First-principles data

CdZn2S3 (space group I-4m2) by RPBE → calculated smallest direct gap 1.697 eV
4H-stannic sulfide by HSE06@PBE → calculated smallest direct gap 2.207 eV [measured: SnS2 (CdI2 type (C6), P-3m1): smallest direct gap = 2.88 eV (direct transition, optical absorption)]
tetragonal copper indium ditelluride (CuInTe2) (space group P-4m2), 2D form, layer count 3 by hybrid DFT (HSE06) → calculated smallest direct gap 1.079 eV [measured: bulk CuInTe2 (I-42d): band gap = 0.95 eV]
orthorhombic ordered Sc0.5Al0.5N(010) (space group Pmmn), thickness t = 6.5 Å by DFT (PBEsol) → calculated smallest direct gap 1.143 eV
tetragonal ZnBeO2(110) (space group I-42d), thickness t = 4.5 Å by DFT-LDA → calculated smallest direct gap 2.856 eV
corundum-type diindium trioxide(10-11), thickness t = 9.2 Å by AM05 → calculated smallest direct gap 0.840 eV [measured: bulk In2O3 (cubic, Ia-3): band gap = 2.8 eV]
hexagonal ordered ZnS0.5Se0.5(10-10) (space group P63mc), thickness t = 6.8 Å by HSEsol → calculated smallest direct gap 2.607 eV
tetragonal PtK2H4(100) (space group I4/mmm), thickness t = 14.2 Å by DFT (PBE) → calculated smallest direct gap 2.599 eV
cubic lithium iodide (LiI) (space group Fm-3m), (110) slab, thickness t = 10.5 Å by RPBE → calculated smallest direct gap 3.640 eV [measured: bulk LiI (Fm-3m): band gap = 5.9 eV]
rock-salt aluminium nitride(110), thickness t = 15.7 Å by LAK → calculated smallest direct gap 1.677 eV [measured: AlN (F-43m): smallest direct gap = 5.93 eV (film, spectroscopic ellipsometry)]
wurtzite indium monophosphide (space group P63mc) by r2SCAN+D3(BJ)-ATM → calculated smallest direct gap 1.163 eV [measured: InP (P63mc): band gap = 1.42 eV (nanostructure, 300 K, photoluminescence)]
ordered Sc0.5In0.5N, (110)-oriented film, film thickness ~9 Å, {100}-oriented with respect to the parent cubic axes by DFT (PBEsol) (remark: doubtful: the gap is so narrow that the bands may be crossed or inverted) → calculated smallest direct gap 0.609 eV